Computed values

DFT-HSE06 gives the (11-20) surface of rhombohedral MgCdTe2 (space group R3m, rhombohedral) (4.6 Å thick) an E_vac − E_VBM of 6.2 eV.
DFT-PBEsol gives the (010) surface of monoclinic aluminium selenide (Al2Se3) (space group Cc, monoclinic) (10.0 Å thick) a surface energy γ of 0.4 J m⁻².
DFT-r2SCAN predicts that a Nb substitutional on Mo (site 1 of 2) in delta-molybdenum mononitride (space group P63mc, hexagonal) (1/16 substitution) has a DOS near E_F (about ±0.4 eV) of 0.389 states/eV per atom.
DFT-r2SCAN predicts that the (110) surface of orthorhombic FeCoNi2 (space group Pmmm, orthorhombic) (4.0 Å thick) (remark: doubtful: it includes the strain energy of another functional's geometry) has a surface energy γ of 2.2 J m⁻².
DFT-PBEsol predicts that a (001)-cut slab of AuNiSn (≈12-Å-thick layer) has a work function φ of 4.5 eV.
DFT-HSE06 predicts that the (001) surface of SnGeSi (space group C2/m) (10.6 Å film, hydrogen-capped) has a calculated electronic band gap of 1.5 eV.
HSEsol predicts that rhombohedral ScGaO3 (space group R-3, rhombohedral) (remark: doubtful: it includes the strain energy of another functional's geometry) has a ΔE_mix vs. R-3 Ga2O3 and R-3 Sc2O3 of -3.702 meV atom⁻¹.
DFT-PBE gives orthorhombic TaNbN2 (space group Imm2, orthorhombic) a volume per atom of 11 A^3/atom.
WC predicts that VCo4Ni3Si4 (space group Pm) has a DOS near E_F (about ±0.4 eV) of 0.815 states/eV per atom.
DFT (LDA) gives the (11-20) surface of rhombohedral silver bismuth disulfide (AgBiS2) (space group R-3m, rhombohedral) (6.1 Å thick) a surface energy γ of 0.8 J m⁻².
DFT-PBE gives W substituting for Mo (next to 4 Ir and 8 Mo) in Mo6IrCu (space group P4/mmm) (4.17% W) a lattice constant a of 3.925 Å, a cell length c of 7.869 Å, an average nearest-neighbor distance at the 12-coordinate dopant site of 2.795 Å and a relative change in volume per atom of 0.049 %.
DFT (LDA) predicts that GeSb2Te4 (space group R3m) has a volume per atom of 30 A^3/atom.
DFT (LDA) gives an atomically thin sheet of trigonal In2GaS4 (space group P3m1, trigonal) (layer count 1) a formation energy per atom of -0.6 eV/atom.
PET-OMat-S (machine-learned potential) predicts that the (010) surface of orthorhombic palladium monogermanide (3.6 Å thick) has a surface energy γ of 0.8 J m⁻².
DFT (LDA) gives the (110) surface of Heusler MnCo2Sb (8.4 Å thick) a work function φ of 4.5 eV.
HSE06@PBE predicts that hexagonal lead dibromide (PbBr2) (space group P63mc, hexagonal) has a calculated electronic band gap of 3.3 eV. Experimentally, PbBr2 (Pnma) has an optical gap of 3.93 eV (8 K, two-photon excitation spectroscopy).
DFT-PBE gives the (11-20) surface of rhombohedral In4GaP5 (space group R3m, rhombohedral) (8.2 Å thick) an E_vac − E_VBM of 5.3 eV.
PBE+D3(BJ) predicts that an atomically thin sheet of monoclinic Bi4S3Se3 (space group C2/m, monoclinic) (layer count 1) has a formation energy per atom of -0.4 eV/atom.
DFT-PBEsol gives the (100) surface of ThRh2Si2 (space group I4/mmm) (6.1 Å film) a surface energy γ of 2.1 J m⁻².
optB86b-vdW predicts that the (11-20) surface of rhombohedral nickel monosulfide (14.1 Å thick) has a work function φ of 5.4 eV.
HSE06@PBE predicts that the (010) surface of monoclinic HZO (HfZrO4) (space group Pc, monoclinic) (10.0 Å thick) has a calculated lowest direct band-gap energy E_dir of 5.402 eV.
DFT-PBE gives La substituting for Ba in Ba2YCu3O8 (space group P4/mmm) (1 in 4) a DOS near E_F (about ±0.4 eV) of 0.389 states/eV per atom.
DFT-PBE predicts that the (010) surface of monoclinic In3Al2P4Sb (space group Cm, monoclinic) (8.2 Å thick) has an E_vac − E_VBM of 5.4 eV.
vdW-DF predicts that a sheet of GeBiSbTe4 (space group R3m) (1 layer) (remark: doubtful) has an E_vac − E_CBM of 4.6 eV.